Calculated properties

formula & space group & system & lab value & method & remark & result \\
\hline
Zr3In2Ga & P4/mmm & -2.25% uniaxial strain along [100] & - & GAM & - & volume 21.0 Å³ per atom \\
tetragonal AgIn$_3$As$_2$Te$_2$ & P$\bar{4}$m2 & - & - & optPBE-vdW & - & energy of formation -0.23 eV per atom \\
rhombohedral AgCu$_2$Sn$_4$ & R$\bar{3}$m & - & - & HSE & - & volume 21.6 Å³ per atom \\
monoclinic ordered Sn$_{0.125}$Ge$_{0.875}$Se$_{0.125}$Te$_{0.875}$ & Cm & - & - & PET-OMat-S (machine-learned potential) & - & bulk modulus 30 GPa \\
cubic iron monoaluminide (FeAl) & Pm$\bar{3}$m & +1.5% [001]/[110] shear strain & unstrained FeAl (Pm-3m): ordered moment 0 μB (for Fe) & MN15-L & - & density of states within about 0.2 eV of the Fermi level 1.217 states/eV per atom; mean Fermi velocity 3.149 10⁵ m/s; spin polarisation near the Fermi level -79.40 %; largest spin moment on one atom 2.418 μB \\
tetragonal EuMnAlIn$_2$ & P4/mmm & - & - & DFT-LDA & - & net moment 1.39 μB per atom \\
triclinic C$_7$H$_7$ClO$_4$ & P$\bar{1}$ & (010) biaxial strain, ε = +3% & - & HSE06+D3 & - & calculated band gap 3.91 eV \\
CrSiO3 & Pmma, No. 51 & - & - & r²SCAN & not the ground state & largest spin moment on one atom 3.695 μB \\
rutile tin dioxide & P4$_2$/mnm & - & band gap 3.5 eV (approximate) & B3LYP & - & calculated band gap 2.85 eV \\
cubic AgCo$_4$MnSe$_8$ & F$\bar{4}$3m & - & - & SCAN+rVV10 & - & net moment 0.29 μB per atom \\
hexagonal W$_2$Fe$_3$As & P6$_3$/mmc & ↑↑ spin arrangement & - & DFT-LDA & - & net moment 0.48 μB per atom \\
tetragonal KNaMnH$_6$ & P4$_2$/mmc & - & - & GGA-PBEsol & - & energy of formation -0.07 eV per atom \\
tetragonal MgY$_2$Se$_4$ & I$\bar{4}$ & - & - & PET-OMat-S+D3(BJ) (machine-learned potential) & - & elastic constant C44 6.94 GPa; Poisson's ratio (Hill average) 0.427 \\
Gd3SnO & Pm-3m & - & - & HSE & doubtful: it includes the strain energy of another functional's geometry & energy of formation -1.47 eV per atom \\
tetragonal ZrRh$_6$Al & P4/mmm & (001) biaxial strain, ε = -1% & - & r²SCAN & - & density of states within about 0.2 eV of the Fermi level 0.747 states/eV per atom; energy relative to the unstrained cell 2.800 meV/atom; mean in-plane stress, positive in tension -2.950 GPa \\
rhombohedral silver gallium sulfide (AgGaS$_2$) & R$\bar{3}$m & +2.25% [11$\bar{2}$0]/[1$\bar{1}$00] shear strain & - & r²SCAN & - & mean electron mass 0.32 electron masses \\
orthorhombic Mg$_2$CdS$_2$Te & Cmc2$_1$ & - & - & HSE & - & volume 26.5 Å³ per atom \\
SrBaSb & I4/mmm & on the lattice of SrCaSb & - & GGA-PBEsol & - & density of states within about 0.2 eV of the Fermi level 0.436 states/eV per atom \\
cubic MgLa$_3$Mn & Pm$\bar{3}$m & - & - & rSCAN & - & density of states within about 0.2 eV of the Fermi level 1.218 states/eV per atom \\
cubic SrZnYTaO$_6$ & F$\bar{4}$3m & - & - & SCAN & - & hole mass (harmonic mean over directions) 0.697 m_e \\
Ca3Sc3Sn2TaO14 & P321 & at 3 GPa & - & r²SCAN & - & volume 13.7 Å³ per atom \\
tetragonal MoPd$_7$ & I4/mmm & - & - & HSE & without LO-TO splitting & top optical phonon 221 cm⁻¹ \\
tetragonal Nb$_3$Si$_2$ & P4/mbm & (100) biaxial strain, ε = +0.8% & - & r²SCAN & - & lattice constant c 3.531 Å; density 6.947 g/cm³; mean distance to the nearest neighbour 2.541 Å; shortest distance from Nb to its first shell of neighbours 2.603 Å; longest distance from Nb to its first shell of neighbours 2.700 Å; strain normal to the (100) plane -0.569 % \\
orthorhombic MgTiCuGa & Pmmm & - & - & HSE & doubtful: it includes the strain energy of another functional's geometry & energy of formation -0.20 eV per atom \\